Computed values

| Compound | Symmetry | System | experiment | Theory | Remark | Result |
|---|---|---|---|---|---|---|
| GaCa5Ge2 | I4/mcm, No. 140 | neutral Ga vacancy defect (Vac(Ga)), 32-atom supercell | - | HISS | - | mean density of states in a window of roughly ±0.4 eV centred on EF 0.405 states/eV per atom |
| Hf2ZrS4Se2 | C2 | - | - | rVV10 | - | E_form -1.56 eV atom⁻¹ |
| Sc4Sb3Se | Pmm2, No. 25 | S incorporated on the Se sublattice (S(Se)), 1 in every 4 substituted | - | LDA | - | mean density of states in a window of roughly ±0.4 eV centred on EF 0.410 states/eV per atom |
| K2BC3N3 | Fdd2, No. 43 | - | - | r2SCAN | - | calculated energy gap 2.74 eV |
| Ni3PtSi2 | P4mm, No. 99 | Al incorporated on the Si sublattice (Al(Si)) (next to 5 Ni and 4 Pt), 1 in every 8 substituted | - | HSE06 | - | mean density of states in a window of roughly ±0.4 eV centred on EF 0.106 states/eV per atom |
| (100)-oriented TlHgCl surface | P4/nmm, No. 129 | 8.7 Å slab | - | r2SCAN | doubtful | ⟨dNN⟩ 3.047 Å; film thickness measured between the outermost atomic centers 7.261 Å |
| ZnCoIr | I4mm, No. 107 | Cu incorporated on the Co sublattice (Cu(Co)), 1 in every 9 substituted | - | r2SCAN | - | mean density of states in a window of roughly ±0.4 eV centred on EF 0.738 states/eV per atom; spin polarisation in the vicinity of the Fermi level -25.10 %; total spin moment per cell 19.16 μB; highest spin moment of any atom 1.820 μB |
| GaInNb4B2 | P-6m2, No. 187 | Hg incorporated on the Ga sublattice (Hg(Ga)), 1 in every 4 substituted | - | OFR2 | - | mean density of states in a window of roughly ±0.4 eV centred on EF 0.364 states/eV per atom |
| CaGe3 | I4/mmm | (100) surface, 7.6 Å film | bulk CaGe3 (I4/mmm): band gap 0 eV (a metal, no gap) | r2SCAN | - | calculated energy gap 0.00 eV |
| GaNiPtRh | F-43m, No. 216 | - | - | r2SCAN | doubtful: it includes the strain energy of another functional's geometry | E_form -0.41 eV atom⁻¹ |
| In3Se4 | R-3m, No. 166 | Ir incorporated on the In sublattice (Ir(In)) (6-fold site), 1 in every 12 substituted | - | rVV10 | - | mean density of states in a window of roughly ±0.4 eV centred on EF 0.254 states/eV per atom |
| Pb5S3Se2 | C2/m | (100) surface, 12.2 Å film | - | EV93 | - | ionization potential (IP) 4.53 eV |